{"formula": "CsRbHCl", "sg": "R3m, rhombohedral", "case": "(0001) in-plane biaxial strain of +1.6%, no out-of-plane cell relaxation", "xc": "HSE06 hybrid DFT", "calculated band gap [eV]": 4.17}
{"formula": "SnGe2Si5", "sg": "Pmm2, orthorhombic", "case": "(100) in-plane biaxial strain of -3.6%, no out-of-plane cell relaxation", "xc": "PET-OMat-S (machine-learned potential)", "E_strain [meV per atom]": 35.06, "mean in-plane stress σ∥ (positive = tensile) [GPa]": -7.271}
{"formula": "MgZnO2", "sg": "Pmmn, orthorhombic", "case": "biaxial ε∥ = -1.5%, (100) plane", "xc": "DFT-LDA", "E_strain [meV per atom]": 5.184, "mean in-plane stress σ∥ (positive = tensile) [GPa]": -6.126}
{"formula": "zinc-blende aluminum phosphide", "sg": "F-43m, cubic", "xc": "r2SCAN meta-GGA", "cell parameter a [Å]": 5.479, "mass density [g/cm3]": 2.341, "mean nearest-neighbor separation [Å]": 2.372, "average distance between P and its 4 nearest neighbours [Å]": 2.372, "experiment": "a = 5.467 Å, density = 2.4 g/cm³ (cubic, 300 K)"}